Compound & Space group & System & Method & Bulk modulus [GPa] & experiment \\
\hline
matlockite-type SrBrF & P4/nmm, #129 & - & r2SCAN & 42 & bulk modulus = 52 GPa \\
Ruddlesden–Popper Sr3Ti2O7 & I4/mmm & - & PBE & 138 & - \\
KZnGe & P6$_3$/mmc, #194 & - & r2SCAN & 30 & - \\
ZrSiSe & P4/nmm & - & r2SCAN & 81 & bulk modulus = 80 GPa (tetragonal P4/nmm, 298 K, Birch-Murnaghan fit, B0' = 16, high-pressure synchrotron XRD) \\
D022-Mn$_3$Ga & - & - & r2SCAN & 102 & - \\
Na$_2$Gd$_2$HgO$_5$ & P2$_1$/m, #11 & - & r2SCAN & 62 & - \\
ZrBeSi2 & P4/nmm & - & PBE & 125 & - \\
MgZn2-type ZrRu$_2$ & - & - & PBE & 219 & - \\
LuSc$_3$O$_6$ & R3, #146 & - & r2SCAN & 181 & - \\
Li$_3$Ga$_{14}$ & R3m, #160 & - & r2SCAN & 53 & - \\
La3V4O12 & Im-3 & - & PBE & 178 & - \\
Hf2BSe & P63/mmc & - & r2SCAN & 146 & - \\
TiCuB & Pnma & - & r2SCAN & 205 & - \\
AgHgI3 & Cc & - & r²SCAN+rVV10 & 17 & - \\
HgO & R$\bar{3}$, #148 & - & r²SCAN+rVV10 & 28 & HgO (Pnma): bulk modulus = 44 GPa (powder, high-pressure X-ray diffraction) \\
LaAuGa2 & Cmcm & no spin & r²SCAN+rVV10 & 91 & - \\